[GGA-PBEsol] TaMo (Pm-3m): V/N = 16.3 A^3/atom
[r²SCAN+D3(BJ)] Sn2PtSSe5 (No. 8): V/N = 24.6 A^3/atom
[PET-OMat-S (machine-learned potential)] CoNiGe2 (No. 26): V/N = 13.4 A^3/atom
[GGA-PBEsol] Ta (Im-3m): V/N = 17.7 A^3/atom [measured: volume = 18.01 Å³/atom (diffraction)]
[GGA-PBEsol] HfSnO4 (No. 11): V/N = 11.5 A^3/atom
[PET-MAD-S 1.6 (machine-learned potential)] YScN2 (P4/mmm): V/N = 13.1 A^3/atom
[SevenNet-l3i5 (machine-learned potential)] ordered Mg0.25Zn0.75SiN2 (No. 166): V/N = 8.8 A^3/atom
[GGA-PBE] ordered In0.5Ga0.5P0.25Sb0.25As0.5 (No. 5): V/N = 27.2 A^3/atom
[SevenNet-l3i5+D3(BJ) (machine-learned potential)] In4Al4As3PSb4 (R3m): V/N = 28.5 A^3/atom
[GGA-PBE] Y2ScNbO7 (No. 8): V/N = 16.1 A^3/atom
[rev-vdW-DF2] CrTaSe4 (No. 31): V/N = 21.8 A^3/atom
[optB88-vdW] Be5ZnO6 (No. 8) (remark: doubtful: the cell isn't fully relaxed): V/N = 7.8 A^3/atom
[PET-MAD-S 1.6+D3(BJ) (machine-learned potential)] ordered In0.5Ga0.5Se0.5Te0.5 (No. 156): V/N = 29.8 A^3/atom
[MACE-MPA-0 (machine-learned potential)] Al3BSb4 (No. 215): V/N = 27.0 A^3/atom
[Tersoff (force field)] CSi3 (No. 156): V/N = 14.5 A^3/atom
[MACE-MPA-0 (machine-learned potential)] ZrVB4 (No. 71): V/N = 9.2 A^3/atom
[PET-OMat-S+D3(BJ) (machine-learned potential)] Cs3RbWSeO6 (No. 143): V/N = 25.8 A^3/atom
[GGA-PBEsol] ordered Hg0.5Zn0.5Se (No. 156): V/N = 25.5 A^3/atom
[GGA-PBEsol] 2H-aluminum nitride: V/N = 10.5 A^3/atom [measured: volume = 10.43 Å³/atom (diffraction)]
[GGA-PBE] ordered Si0.5Sn0.125Ge0.375 (No. 215): V/N = 23.4 A^3/atom
[GGA-PBE] Pt3Al4 (No. 12): V/N = 17.8 A^3/atom
[CHGNet 0.3.0+D3(BJ) (machine-learned potential)] gallium(II) sulfide (No. 166): V/N = 20.7 A^3/atom [measured: GaS (P63/mmc): volume = 21.57 Å³/atom (diffraction)]
[GGA-PBE] silver (No. 225): V/N = 18.0 A^3/atom [measured: volume = 16.87 Å³/atom (diffraction)]
[PBE+D3(BJ)] AlBN2 (No. 44): V/N = 9.6 A^3/atom
[GGA-PBE] InGaSbAs (P3m1): V/N = 29.7 A^3/atom
[MACE-MPA-0 (machine-learned potential)] Y3ScIn2N6 (No. 47): V/N = 13.7 A^3/atom
[GGA-PBE] zinc blende aluminum phosphide (No. 216): V/N = 20.9 A^3/atom
[r2SCAN meta-GGA] B2 PdCu (No. 221): V/N = 13.2 A^3/atom [measured: volume = 13.34 Å³/atom (diffraction)]
[DFT-LDA] ordered PtZn0.5Hg0.5Si2 (No. 164): V/N = 17.2 A^3/atom
[GGA-PBEsol] Ta3Mo2WN6 (P3): V/N = 11.0 A^3/atom
[GGA-PBE] ordered Sr0.5Ca0.5 (No. 123): V/N = 48.3 A^3/atom
[MACE-MPA-0 (machine-learned potential)] SrPbHfTiO6 (Pmmm): V/N = 13.3 A^3/atom